First-principles data

1. trigonal lithium niobate, -1% equibiaxial strain in (11-20): HSE06 hybrid DFT computed energy band gap 5.13 eV; vs observed: unstrained LiNbO3 (trigonal, R3c): band gap = 4.2 eV (single crystal)
2. SrO2 (Pa-3): HSE06 hybrid DFT computed energy band gap 5.05 eV
3. MoAlN2 (P3m1): HSE06 hybrid DFT computed energy band gap 0.00 eV
4. TiNb$_2$Cr (P4/mmm), at the lattice parameters of TiV$_2$Cr: HSE06 hybrid DFT computed energy band gap 0.00 eV
5. ScPt$_5$S (P4/mmm): HSE06 hybrid DFT computed energy band gap 0.00 eV
6. Sc$_5$C$_3$N (P6$_3$mc), under +4.5% shear between [0001] and [1-100]: HSEsol computed energy band gap 0.56 eV
7. B$_2$CSe (I-42d), at the lattice parameters of B$_2$CS: evGW0@r²SCAN computed energy band gap 1.59 eV
8. BeO (P42/mnm), +1.2% biaxial strain in the (100) plane: RS-DDH computed energy band gap 10.39 eV; vs observed: unstrained BeO (wurtzite, P63mc): band gap = 10.6 eV
9. SnMgSe$_2$ (P6$_3$mc): rVV10 computed energy band gap 0.92 eV
10. Mg2SSe (I-42d): WC computed energy band gap 2.81 eV
11. LaCO3F (P-62m), +1.2% shear strain between [0001] and [11-20]: DFT-LDA computed energy band gap 4.25 eV
12. GaAlInB$_2$N$_5$ (Cm): AM05 computed energy band gap 1.95 eV